When bulk MgCu2 (Fd-3m) is measured, the band gap is 0 eV (metallic, no gap). With HISS, we obtain for the (101̄0) face of MgCu₂ (P6₃/mmc) (slab thickness = 12.8 Å) a theoretical band gap of 0.00 eV.

With r2SCAN+SOC, we obtain for Rb2GeBr2I2 (I4/mmm) a theoretical band gap of 1.32 eV.

With AM05, we obtain for ordered Ba₀.₅Ca₀.₅Au (P4/mmm) a theoretical band gap of 0.00 eV.

In experiments on PtSe2 (layered 1T, P-3m1), the band gap is 1.8 eV (monolayer, scanning tunneling spectroscopy). Calculations on an atomically thin sheet of platinum diselenide (PtSe₂) (R3̄m) (2L) with vdW-DF yield a theoretical band gap of 0.92 eV.

With HSE06, we obtain for ordered MgS₀.₂Te₀.₈ (Imm2) a theoretical band gap of 2.84 eV.

Calculations on TaNb3Ru4 (P4/mmm) with r2SCAN+SOC yield a theoretical band gap of 0.00 eV.

With r2SCAN, we obtain for Cs₂MnBr₆ (Fm3̄m) a theoretical band gap of 0.66 eV.

With HSE12s, we obtain for BaCaSb (P4/nmm) a theoretical band gap of 0.00 eV.

Calculations on the (101̄0) face of Rb₂NaP (P6₃/mmc) (slab thickness = 18.2 Å) with PBEsol+D3 yield a theoretical band gap of 0.00 eV.

Calculations on the (0001) face of Pd₃Se₂ (R32) (slab thickness = 13.0 Å) with r2SCAN yield a theoretical band gap of 0.00 eV.

Calculations on the (101) surface of V4SiSb2 (I4/mcm) (4.2 Å film) with r2SCAN yield a theoretical band gap of 0.00 eV.

Calculations on the (110) face of Al₂CS (I4̄2d) (slab thickness = 7.1 Å) with r2SCAN yield a theoretical band gap of 1.87 eV.

Calculations on PbZnCd₂SSe₃ (Pm) with DD-r2SCANH yield a theoretical band gap of 2.18 eV.

Calculations on the (100) face of NaAlSe₂ (I4/mcm) (slab thickness = 7.5 Å) with HISS yield a theoretical band gap of 3.96 eV.

Calculations on a sheet of NaAlP2Se6 (C2) (1 layer) with rVV10 yield a theoretical band gap of 1.99 eV.

With r2SCAN+D3(BJ), we obtain for HfZrVS₆ (Cm) a theoretical band gap of 0.00 eV.

With vdW-DF-C09, we obtain for the (110) surface of Sc4ZrZn (P4/mmm) (4.5 Å film) a theoretical band gap of 0.00 eV.

Calculations on MnFe₂Ni₂ (P4/mmm) with PBEsol (remark: doubtful: it relaxed to a cell whose proportions differ from the given one's by over 8%) yield a theoretical band gap of 0.00 eV.

When TiIrGe (Pnma) is measured, the band gap is 0 eV (a metal, no gap). Calculations on TiIrGe (Pnma) with HSE12 yield a theoretical band gap of 0.00 eV.

Calculations on the (100) face of PdAu (Pmma) (slab thickness = 11.7 Å) with optB88-vdW yield a theoretical band gap of 0.00 eV.

With HSE12s, we obtain for Pb3Se2Te (P-3m1) a theoretical band gap of 0.83 eV.

With HSE06, we obtain for the (010) face of double perovskite La₂NiRuO₆ (slab thickness = 8.5 Å) a theoretical band gap of 1.93 eV.

Calculations on PtTa₂Se₆ (C2/m) with HSE06 yield a theoretical band gap of 0.00 eV.

Calculations on the (100) face of Ce₂Pd₂Pb (P4/mbm) (slab thickness = 7.8 Å) with r2SCAN yield a theoretical band gap of 0.00 eV.

Calculations on an atomically thin sheet of Ni₂PTe₂ (P6₃/mmc) (thickness 1 layer) with HSE06+D3(BJ) yield a theoretical band gap of 0.00 eV.

Calculations on a (100) film of Ba2CdB2O6 (about 8 Å thick, with Ca for the outermost Ba) with HSE06 yield a theoretical band gap of 4.06 eV.

Calculations on the (100) face of V₇Sn (I4/mmm) (slab thickness = 8.5 Å) with HSE06 yield a theoretical band gap of 0.00 eV.

With HSE06, we obtain for the (100) face of BaCaCuO₃ (C2/m) (slab thickness = 18.6 Å) a theoretical band gap of 0.00 eV.

Measurements on Sn3O4 (P21/c) find a band gap of 2.46 eV (powder, nanostructure, UV-vis diffuse reflectance). With HSE06+D3, we obtain for tritin tetroxide (Sn₃O₄) (P2₁/c) a theoretical band gap of 2.56 eV.

With PBEsol+DMFT, we obtain for the (100) surface of Ti2Ga5 (P4/mbm) (4.5 Å film) a theoretical band gap of 0.00 eV.

Calculations on Y₄S₃O₄ (Amm2) with HSE06 yield a theoretical band gap of 3.15 eV.

Calculations on the (101̄1) face of magnesium hafnate (MgHfO₃) (R3̄) (slab thickness = 4.4 Å) with HSEsol yield a theoretical band gap of 5.34 eV.